{"formula": "scandium nitride", "case": "(001) film, ~14 Å thick, outermost Sc replaced by Al", "xc": "DFT-PBE", "valence band maximum below the vacuum level [eV]": 5.3}
{"formula": "TaWSi₄(010) surface", "sg": "#65", "case": "4.0-Å-thick slab", "xc": "DFT-r2SCAN", "surface energy per unit area [J m-2]": 2.4}
{"formula": "SnGeSe₂", "sg": "#26", "case": "sheet, 2-layer", "xc": "HSE06@PBE", "calculated bandgap [eV]": 1.3}
{"formula": "scandium(III) selenide", "sg": "#62", "xc": "DFT-HSE06", "calculated minimum direct energy gap [eV]": 0.970, "experiment": "Sc2Se3 (Fddd): band gap 2.13 eV"}
{"formula": "As₂SSe₂", "sg": "#8", "xc": "MACE-MPA-0+D3(BJ) (machine-learned potential)", "isotropic shear modulus μ (Hill approximation) [GPa]": 14.06, "Young's modulus (Voigt–Reuss–Hill average) [GPa]": 34.86, "Hill-averaged Poisson ratio": 0.239}
{"formula": "C49-titanium disilicide", "case": "germanium incorporated on the silicon sublattice (next to 4 Si and 4 Ti), 12.5% Ge doping", "xc": "DFT-PBE", "unit-cell parameter a [Å]": 3.565, "lattice constant b [Å]": 13.67, "unit cell dimension c [Å]": 3.595, "mean distance between the dopant and its 8 nearest neighbours [Å]": 2.619, "relative variation of the volume per atom [%]": 1.820}
{"formula": "MoW₃P₄Br₄", "case": "sheet", "xc": "DFT-PBEsol", "remark": "doubtful", "valence band maximum below the vacuum level [eV]": 3.3}
{"formula": "Ga₂Al₃PAs₄", "sg": "#119", "xc": "DFT-PBEsol", "average electron effective mass [m0]": 0.14}
{"formula": "MnAu₂(001) surface", "sg": "#139", "case": "8.7-Å-thick slab", "xc": "DFT (LDA)", "vacuum work function [eV]": 4.9}
{"formula": "tantalum pentoxide(010) surface", "sg": "#65", "case": "12.9-Å-thick slab", "xc": "DFT-PBE", "conduction band minimum below the vacuum level [eV]": 4.6, "experiment": "Ta2O5 (phase not stated): electron affinity 3.2 eV"}
{"formula": "hcp nickel", "xc": "DFT-PBE", "V/N [Å^3/atom]": 11, "experiment": "Ni (Fm-3m): volume 10.94 Å³/atom (diffraction)"}
{"formula": "Ti3Sn", "sg": "Pm-3m", "case": "neutral Ti-on-Sn antisite, 32-atom cell, Sn-rich", "xc": "DFT-r2SCAN", "ΔEf [eV]": 1.6}
{"formula": "Co₂InSb(100) surface", "sg": "#4", "case": "14.8-Å-thick slab", "xc": "DFT-PBEsol", "mean density of states in a window of roughly ±0.2 eV centred on EF [states/eV per atom]": 0.906, "degree of spin polarisation around EF [%]": -31.27, "maximum spin magnetic moment on a single atom [Bohr magnetons]": 1.014}
{"formula": "β-iron monoboride(001) surface", "case": "7.9-Å-thick slab", "xc": "DFT-PBE", "vacuum work function [eV]": 4.7, "experiment": "FeB (Pnma): work function 3.6 eV"}
{"formula": "BiSbSe₂Te", "sg": "#166", "case": "sheet, 2-layer", "xc": "PBE+D3(BJ)", "reciprocal of the direction-averaged inverse hole effective mass [m0]": 0.306}
{"formula": "wurtzite indium nitride(101̄0) surface", "case": "6.1-Å-thick slab", "xc": "PET-OMat-S (machine-learned potential)", "surface energy per unit area [J m-2]": 1.1}
{"formula": "rhombohedral bismuth(0001) surface", "sg": "#166", "case": "7.8-Å-thick slab", "xc": "PET-OMAD-S (machine-learned potential)", "surface energy per unit area [J m-2]": 0.3, "experiment": "Bi (phase not stated): mean surface energy 0.521 J/m² (512 K, in vacuum or argon)"}
{"formula": "MgZn2S3", "sg": "P3m1", "case": "neutral S interstitial, 24-atom cell, from the pure elements", "xc": "DFT (LDA)", "ΔEf [eV]": 1.8}
{"formula": "Hf₄PtCd(100) surface", "sg": "#12", "case": "22.6-Å-thick slab", "xc": "DFT-PBEsol", "surface energy per unit area [J m-2]": 2.7}
{"formula": "hexagonal LaCl3", "sg": "P63/m", "xc": "rev-vdW-DF2", "calculated largest Eg near the Fermi energy [eV]": 3.670, "calculated electronic gap between occupied and empty levels [eV]": 3.670, "experiment": "optical gap 6.53 eV (10 K, luminescence excitation spectrum)"}
{"formula": "K3NaCr2O8", "sg": "P-3m1", "case": "Sr substituting for K (14-fold site), 1 in 6", "xc": "DFT-r2SCAN", "unit-cell parameter a [Å]": 5.791, "unit cell dimension c [Å]": 7.413, "mean shortest interatomic distance from the doping site [Å]": 2.414, "relative variation of the volume per atom [%]": -2.050}
{"formula": "γ-InSe", "sg": "R3m", "case": "sheet, 3 layers", "xc": "r2SCAN+D3(BJ)", "valence band maximum below the vacuum level [eV]": 5.8}
{"formula": "BiSbTe₂", "sg": "#156", "case": "neutral antimony self-interstitial, 36-atom supercell", "xc": "PBE+D3(BJ)", "remark": "doubtful: the moment doesn't fit the electron count, so bands are partly filled on this k-mesh", "calculated electronic gap between occupied and empty levels [eV]": 0.000}
{"formula": "BaTaS3", "sg": "P63/mmc", "case": "neutral Ta vacancy, 30-atom cell, from the pure elements", "xc": "DFT-PBEsol", "remark": "doubtful: it includes the strain energy of another functional's geometry", "ΔEf [eV]": 2.2}